DFT results

β-copper tetraiodomercurate in I$\bar{4}$2m, tetragonal, -1.5% uniaxial strain parallel to [001] by RS-DDH -> calculated lowest direct band-gap energy E$_{dir}$ 2.100 eV [experiment: Cu2HgI4 (I-42m): band gap 1.96 eV (film, optical measurement)]
Ag$_{2}$SnTe$_{3}$ in Imm2, orthorhombic by DFT (PBEsol) -> elastic Debye temperature θ$_{D}$ 153.1 K
niobium diarsenide (NbAs$_{2}$) in C2/m, monoclinic, (001) biaxial strain, ε = +1% by DFT (r2SCAN) -> maximum distance from As to its first-shell neighbors 3.096 Å, ε$_{⊥}$ (normal to the (001) plane) -0.544 %
In$_{3}$GaAlSb$_{5}$ in R3m, rhombohedral by vdW-DF-cx -> N(E) within ~0.2 eV of E$_{F}$ 0.039 states/eV per atom
ScZrRuIr in F$\bar{4}$3m, cubic by DFT (PBEsol) (remark: doubtful) -> average Fermi velocity 3.574 10⁵ m/s
MgInAlSe$_{2}$S$_{2}$ in C2, monoclinic by DFT (PBEsol) -> Hill-averaged shear modulus G$_{H}$ 16.66 GPa, E$_{VRH}$ 42.87 GPa, highest Γ-point phonon frequency of the simulation cell 437.6 cm⁻¹, mixing energy relative to MgInAlSe$_{4}$ and MgInAlS$_{4}$ in the I$\bar{4}$ structure 2.001 meV atom⁻¹, polycrystalline Poisson's ratio ν (Hill average) 0.287, polycrystalline P-wave velocity 3.894 km s⁻¹
CsZnI$_{3}$ in Cmc2$_{1}$, orthorhombic by DFT-LDA (remark: doubtful: it relaxed to a cell whose proportions differ from the given one's by over 8%) -> formation energy per atom -1.34 eV/atom
KRbMg2Ag2Te4 in C222 by DFT (PBEsol) -> total (electronic + ionic) dielectric constant 12.4
NaIn$_{3}$ in I4/mmm, tetragonal by WC -> volume 24.7 Å3/atom
ScZn$_{3}$InO$_{6}$ in R3m, rhombohedral, under an applied pressure of 8 GPa by DFT (PBEsol) (remark: without LO-TO splitting) -> maximum zone-center phonon frequency (no LO-TO splitting) 715 cm⁻¹
Mg$_{2}$CdHg$_{4}$S$_{7}$ in R3m, rhombohedral, (0001) biaxial strain, ε = +0.5% by DFT (r2SCAN) -> minimum optical phonon frequency ω$_{min}$ at the Γ point (imaginary modes negative) 16.98 cm⁻¹
HgP2 in Pna21 by hybrid DFT (HSE06) -> volume 23.0 Å3/atom
LiYSe$_{2}$ in P4/mmm, tetragonal by PBEsol on HSE06 bands + spin-orbit coupling -> electron mobility averaged over all directions at room temperature 48.87 cm² V⁻¹ s⁻¹, μ$_{e}$,ab (300 K) 69.25 cm² V⁻¹ s⁻¹, electron mobility along the c axis at room temperature 8.100 cm² V⁻¹ s⁻¹
ZrPtS$_{4}$ in Cm, monoclinic by r²SCAN-L (remark: doubtful: it includes the strain energy of another functional's geometry) -> formation energy per atom -0.82 eV/atom
WRuNi$_{2}$ in I4/mmm, tetragonal by LAK -> volume 13.0 Å3/atom
LaIr$_{2}$B$_{2}$N in I4/mmm, tetragonal, +1.6% uniaxial strain parallel to [001] by DFT (r2SCAN) -> N(E) within ~0.2 eV of E$_{F}$ 0.183 states/eV per atom, energy difference ΔE with respect to the unstrained lattice 2.369 meV atom⁻¹, uniaxial normal stress (compression negative) 3.951 GPa
NaMgSb in P4/nmm, tetragonal by DFT (r2SCAN) -> volume 27.4 Å3/atom [experiment: volume 27.57 Å³/atom (diffraction)]
Ag2AuTlTiO4 in P-42m by TPSS -> formation energy per atom -0.81 eV/atom
Hg$_{2}$Zn$_{2}$Se$_{3}$Te in Pm, monoclinic by Stillinger-Weber (force field) -> bulk modulus B$_{0}$ 59 GPa
MgZr3N in Pmmm, at 12 GPa by MS2 -> N(E) within ~0.2 eV of E$_{F}$ 0.585 states/eV per atom
HfTiSe$_{4}$ in P2/m, monoclinic by DFT (PBEsol) -> N(E) within ~0.2 eV of E$_{F}$ 0.202 states/eV per atom
indium orthovanadate (InVO$_{4}$) in Cmcm, orthorhombic, (100) biaxial strain, ε = -1.5% by hybrid DFT (HSE06) -> calculated E$_{g}$ 4.70 eV
cubic aluminum monophosphide, +1% uniaxial strain parallel to [110] by DFT (r2SCAN) -> volume 20.6 Å3/atom
LaMnSi$_{2}$ in Cmcm, orthorhombic by SOGGA -> N(E) within ~0.2 eV of E$_{F}$ 0.418 states/eV per atom, spin polarisation near the Fermi level -19.10 %, maximum atom-resolved spin moment 1.874 μB [experiment: ordered moment 2.07 μB (TbFeSi2 type, for Mn, neutron diffraction)]